| Formula | Space group | Case | expt. | Functional | Remark | Mean atomic volume [A^3/atom] |
|---|---|---|---|---|---|---|
| Cd$_{2}$Si$_{2}$BiAs$_{3}$ | C2, #5 | - | - | PBEsol | - | 25.7 |
| weberite-type TaY$_{3}$O$_{7}$ | C222$_{1}$, #20 | - | volume = 13.17 Å³/atom (diffraction) | HSE06 | - | 13.3 |
| In$_{2}$Pt$_{2}$CdMg | P$\bar{4}$m2, #115 | -2% (001) biaxial strain | - | PET-OMAD-S (machine-learned potential) | - | 20.9 |
| nickel monotelluride | R$\bar{3}$m, #166 | +2% uniaxial strain parallel to [1$\bar{1}$00] | unstrained NiTe (P63/mmc): volume = 18.15 Å³/atom (diffraction) | LDA | - | 20.1 |
| GaInMg$_{5}$ | P4/mmm, #123 | - | - | PBEsol | - | 22.3 |
| half-Heusler RhZrSb | - | +0.5% (110) biaxial strain | - | PBEsol | - | 20.5 |
| tetragonal yttrium dicarbide | - | - | volume = 13.95 Å³/atom (diffraction) | OFR2 | - | 13.6 |
| CsRb3Se2 | P-4m2 | - | - | PBEsol | - | 43.3 |
| In$_{5}$Ga$_{2}$P$_{7}$ | Imm2, #44 | - | - | r2SCAN | - | 24.1 |
| Ti6Nb2VZn3 | Cmmm | -1.2% biaxial strain in the (001) plane | - | r2SCAN | - | 15.9 |
| AlWS$_{4}$ | P2$_{1}$/c, #14 | - | - | PBEsol | - | 17.7 |
| Zn$_{2}$PtSr | R3m, #160 | - | - | PET-OMat-S (machine-learned potential) | - | 23.0 |
| ordered WSe$_{1.25}$Te$_{0.75}$ | P3m1, #156 | +3% uniaxial strain parallel to [1$\bar{1}$00] | - | rVV10 | - | 23.6 |
| Sn4CGe3 | P3m1 | - | - | r2SCAN | - | 25.4 |
| ordered GaSe$_{0.75}$S$_{0.25}$ | Cm, #8 | - | - | BEEF-vdW | - | 26.4 |
| Zn$_{3}$Ru | Pmmm, #47 | - | Zn3Ru (I4/mmm): volume = 13.80 Å³/atom (293 K, diffraction) | PBEsol | - | 13.5 |
| CsCdAs | P4/nmm | - | - | HSE06 | - | 32.4 |
| Ba2AgAuO4 | C2/m | - | - | MACE-MPA-0 (machine-learned potential) | - | 18.7 |
| rock-salt strontia | Fm$\bar{3}$m, #225 | - | volume = 17.18 Å³/atom (diffraction) | AM05 | - | 17.1 |
| RbIF$_{2}$ | C2/m, #12 | - | - | vdW-DF2 | - | 29.9 |
| InPd$_{5}$ | P$\bar{6}$m2, #187 | - | - | PBEsol | - | 15.6 |
| Ga$_{3}$InN$_{2}$As$_{2}$ | P3m1, #156 | - | - | PBEsol | - | 17.6 |
| Cu2GaBTe4 | I-4 | - | - | HSE06 | - | 24.6 |
| rock-salt zirconium monocarbide | Fm$\bar{3}$m, #225 | - | volume = 12.98 Å³/atom (298 K, diffraction) | r2SCAN | - | 13.1 |
| Ru$_{3}$Nb$_{2}$Al | P4/mmm, #123 | - | - | HSEsol | - | 14.5 |
| SnHfS$_{2}$Se$_{2}$ | P$\bar{1}$, #2 | - | - | r²SCAN+D3(BJ) | - | 24.6 |
| Y3Sc2InN6 | C2/m | - | - | AM05 | - | 13.0 |
| NiPtSr | Imma, #74 | - | - | HSE06 | - | 18.3 |
| In$_{3}$Sb$_{2}$ | P$\bar{3}$m1, #164 | - | - | MACE-MPA-0 (machine-learned potential) | - | 32.1 |
| PdZr$_{2}$H$_{2}$ | I4/mmm, #139 | - | - | HISS | doubtful: it relaxed to a cell whose proportions differ from the given one's by over 8% | 12.9 |
| HfPb2GeO8 | Cmm2 | - | - | PET-OMAD-S (machine-learned potential) | - | 12.4 |
| Cs3Na3As2 | R-3m | - | - | r²SCAN+SOC | - | 40.8 |